| compound | space group | case | functional | remark | result | measured |
|---|---|---|---|---|---|---|
| niobium metal (Nb) | I4/mmm, #139 | - | WC | - | calculated energy band gap 0.00 eV | Nb (phase not stated): band gap = 0 eV (a metal, no gap) |
| NbMoS₄ | Pm, #6 | - | GGA-PBE | - | density of states within about 0.2 eV of the Fermi energy 0.468 states/eV per atom | - |
| fluorite-type PtAl2 | Fm-3m | -1% biaxial strain in the (001) plane | GGA-PBE | - | volume 17.4 Å^3/atom | unstrained PtAl2 (Fm-3m): volume = 17.20 Å³/atom (diffraction) |
| V₂B₃ | Cmcm, #63 | under +4.5% shear between [001] and [010] | GGA-PBE | - | calculated energy band gap 0.00 eV | - |
| SiGe | P63/mmc | - | PET-OMat-S (machine-learned potential) | - | modulus of rigidity (Hill average) 14.36 GPa; E_Hill 39.83 GPa; relative energy vs. the P3m1 polymorph 365.7 meV/atom; VRH Poisson's ratio 0.387; polycrystalline P-wave velocity 4.144 km/s; polycrystalline transverse sound velocity 1.778 km/s | - |
| rubidium graphite (RbC₈) | P6/mmm, #191 | [0001] axis strained uniaxially by -2% | LDA | - | density of states within about 0.2 eV of the Fermi energy 0.232 states/eV per atom; strain energy 0.935 meV/atom; uniaxial stress σ (positive in tension) -1.069 GPa | - |
| BiAsSTe2 | R3m | on the lattice of BiSbSTe2 | r2SCAN+D3(BJ) | - | mean nearest-neighbor separation 2.925 Å; avg. NN distance at the As site (6 neighbors) 2.809 Å | - |
| ferric oxychloride (FeOCl) | P2/c, #13 | [100] axis strained uniaxially by +1% | rev-vdW-DF2 | - | a-axis length 3.384 Å; unit-cell parameter b 7.770 Å; lattice parameter c 4.926 Å; density 3.718 g cm⁻³; mean nearest-neighbor separation 2.052 Å; shortest center-to-vertex distance in the Cl coordination polyhedron 2.350 Å | unstrained FeOCl (Pmmn): density = 3.606 g/cm³ (single crystal, X-ray density) |
| Mn₂CrVO₆ | P2₁/m, #11 | - | PBE+U | - | magnetic moment per atom 0.70 μB/atom | - |
| ordered Cd₀.₇₅Hg₀.₂₅S | P3m1, #156 | - | GGA-PBEsol | without LO-TO splitting | highest optical phonon frequency at Γ 294 cm-1 | - |
| beta-lead(II) fluoride | - | under an applied pressure of 2.5 GPa | PBE+D3(BJ) | - | volume 17.1 Å^3/atom | PbF2 (Fm-3m) at ambient pressure: volume = 17.38 Å³/atom (diffraction) |
| GeSb2Se4 | - | sheet, -2% uniaxial strain in its plane, at right angles to a shortest lattice vector | rev-vdW-DF2 | doubtful | electron affinity 4.88 eV | - |
| ZrWN₂ | P6̄, #174 | -1% (0001) biaxial strain | GGA-PBE | - | density of states within about 0.4 eV of the Fermi energy 0.163 states/eV per atom; strain energy 4.535 meV/atom; mean in-plane stress σ∥ (positive = tensile) -5.957 GPa | - |
| ordered MoSe₀.₇₅Te₁.₂₅ | Pm, #6 | [010] axis strained uniaxially by +3% | rVV10 | - | volume 24.9 Å^3/atom | - |
| CoCu | Cmmm, #65 | - | PET-OMat-S (machine-learned potential) | - | volume 11.4 Å^3/atom | - |
| germanium monosulfide (GeS) | R3m, #160 | (0001) biaxial strain, ε∥ = -4.5%, ε⊥ = 0 | MACE-MPA-0 (machine-learned potential) | - | lowest zone-centre optic mode frequency (negative when imaginary) 170.7 cm-1 | - |